According to PBE, Cu₃Co₃Fe₂ in P4mm, tetragonal ((001)-plane biaxial strain: +2.4%) has a N(E) within ~0.2 eV of EF of 0.795 states/eV per atom, a spin polarisation in the vicinity of the Fermi level of -59.98 %, a highest spin moment of any atom of 2.736 μB, an E_strain of 4.578 meV atom⁻¹ and an average in-plane normal stress (+ tensile, − compressive) of 2.577 GPa.
According to PBEsol, AlInIr₄B₄ in C2/m, monoclinic has a N(E) within ~0.2 eV of EF of 0.162 states/eV per atom.
At the r2SCAN level, CoAl2 in I4/mmm shows a N(E) within ~0.2 eV of EF of 0.471 states/eV per atom, a mean carrier speed at the Fermi energy of 3.285 10⁵ m/s, a GH of 69.92 GPa, an isotropic Young's modulus in the Voigt–Reuss–Hill (VRH) scheme of 182.8 GPa, an elastic constant C11 of 189.6 GPa and an elastic constant C12 of 168.2 GPa.
At the PBEsol level, La₆MgSi in P4/mmm, tetragonal shows a N(E) within ~0.2 eV of EF of 1.316 states/eV per atom.
At the PBEsol level, ordered Hf₀.₇₅Ti₀.₂₅N in Pm3̄m, cubic shows a N(E) within ~0.2 eV of EF of 0.372 states/eV per atom.
According to vdW-DF-cx, Ga₄InPSb₄ in R3m, rhombohedral (ε_biax = +3% in the (101̄0) plane, all other strains zero) has a N(E) within ~0.2 eV of EF of 0.075 states/eV per atom.
According to r2SCAN, rock-salt HfC in Fm-3m (-1.5% biaxial strain in the (110) plane) has a N(E) within ~0.2 eV of EF of 0.122 states/eV per atom, an E_strain of 10.68 meV atom⁻¹ and an average in-plane normal stress (+ tensile, − compressive) of -9.113 GPa.
At the LDA level, SiC₃ in Pmm2, orthorhombic (P = 8 GPa) (remark: doubtful: it relaxed to a cell whose proportions differ from the given one's by over 8%) shows a N(E) within ~0.2 eV of EF of 0.134 states/eV per atom.
According to PBE, CdSc₆B₂Sb in P4/mmm, tetragonal has a N(E) within ~0.2 eV of EF of 0.731 states/eV per atom.
According to PBE, NbFeBa₂O₆ in P4/mmm, tetragonal has a N(E) within ~0.2 eV of EF of 0.248 states/eV per atom, a spin polarisation in the vicinity of the Fermi level of -49.65 % and a highest spin moment of any atom of 3.537 μB.
At the revTPSS level, WC-type NbN in P-6m2 shows a N(E) within ~0.2 eV of EF of 0.101 states/eV per atom and an energy relative to wurtzite of -513.6 meV atom⁻¹.
According to r2SCAN, NbAl₂SrO₆ in I4̄2m, tetragonal has a N(E) within ~0.2 eV of EF of 0.373 states/eV per atom.
According to r2SCAN, Al₂Ca in P6/mmm, hexagonal (P6/mmm starting geometry) has a N(E) within ~0.2 eV of EF of 0.419 states/eV per atom and a mean carrier speed at the Fermi energy of 7.782 10⁵ m/s.
According to r2SCAN, SbB3N4 in Pmm2 (on the lattice of AlB3N4) has a N(E) within ~0.2 eV of EF of 0.277 states/eV per atom.
According to PBE+D3, ZnGePAs in P3m1, trigonal (at the lattice parameters of ZnPbPAs) has a N(E) within ~0.2 eV of EF of 0.088 states/eV per atom.
At the r2SCAN level, orthorhombic NiGe in Pnma, orthorhombic shows a N(E) within ~0.2 eV of EF of 0.255 states/eV per atom.
According to revPBE, rock salt ZrN has a N(E) within ~0.2 eV of EF of 0.341 states/eV per atom and a mean carrier speed at the Fermi energy of 10.00 10⁵ m/s.
At the PBE level, ordered Ti₀.₅Zr₀.₅C in P4/mmm, tetragonal shows a N(E) within ~0.2 eV of EF of 0.155 states/eV per atom, a mean carrier speed at the Fermi energy of 4.837 10⁵ m/s, a GH of 165.4 GPa, an isotropic Young's modulus in the Voigt–Reuss–Hill (VRH) scheme of 399.8 GPa, an elastic constant C11 of 443.2 GPa and an elastic constant C12 of 133.5 GPa.
According to WC, PbPtMg₂ in P6₃/mmc, hexagonal (P = 2 GPa) has a N(E) within ~0.2 eV of EF of 0.192 states/eV per atom.
At the PBEsol level, Al₂IrRh in P4/mmm, tetragonal shows a N(E) within ~0.2 eV of EF of 0.278 states/eV per atom and a mean carrier speed at the Fermi energy of 4.475 10⁵ m/s.
According to PW91, hexagonal V₂N has a N(E) within ~0.2 eV of EF of 0.537 states/eV per atom.
At the LDA (VWN) level, Pb₂Al₂Ba₃ in Immm, orthorhombic shows a N(E) within ~0.2 eV of EF of 0.389 states/eV per atom.
At the LDA level, Hf4ZrC2N3 in Imm2 (+3% biaxial strain in the (001) plane) shows a N(E) within ~0.2 eV of EF of 0.254 states/eV per atom.
As measured, SrRuO3 (Pnma) has an ordered moment of 1.4 μB (for Ru, neutron powder diffraction). At the PBE level, SrRuO3 in I4/mcm shows a N(E) within ~0.2 eV of EF of 0.437 states/eV per atom, a spin polarisation in the vicinity of the Fermi level of -36.01 % and a highest spin moment of any atom of 1.315 μB.
At the PBEsol level, MgHgCu in Imma shows a N(E) within ~0.2 eV of EF of 0.308 states/eV per atom.
At the vdW-DF level, Ge₂Ni₂O₅ in P3̄m1, trigonal shows a N(E) within ~0.2 eV of EF of 0.773 states/eV per atom, a spin polarisation in the vicinity of the Fermi level of -37.60 % and a highest spin moment of any atom of 1.075 μB.
According to PBE, NbRuO₄ in Cmmm, orthorhombic (under +4.5% shear between [100] and [001]) has a N(E) within ~0.2 eV of EF of 0.572 states/eV per atom, a spin polarisation in the vicinity of the Fermi level of -44.22 %, a highest spin moment of any atom of 0.799 μB, an E_strain of 7.834 meV atom⁻¹ and a shearing stress (τ) of 4.857 GPa.
At the WC level, Si4GeSn3 in Cm (+2.4% biaxial strain in the (001) plane) shows a N(E) within ~0.2 eV of EF of 0.050 states/eV per atom.
At the PBE level, NiCoSb₂ in P4mm, tetragonal shows a N(E) within ~0.2 eV of EF of 0.830 states/eV per atom and a mean carrier speed at the Fermi energy of 3.072 10⁵ m/s.
According to PBEsol+D3(BJ), PbCdS₂ in P4/mmm, tetragonal (P = 6 GPa) has a N(E) within ~0.2 eV of EF of 0.147 states/eV per atom.
At the LDA level, SnCuAg in P3m1, trigonal shows a N(E) within ~0.2 eV of EF of 0.323 states/eV per atom.
At the vdW-DF2 level, Zr4C3N in R-3m (-2.25% biaxial strain in the (0001) plane) shows a N(E) within ~0.2 eV of EF of 0.185 states/eV per atom, an E_strain of 20.36 meV atom⁻¹ and an average in-plane normal stress (+ tensile, − compressive) of -10.95 GPa.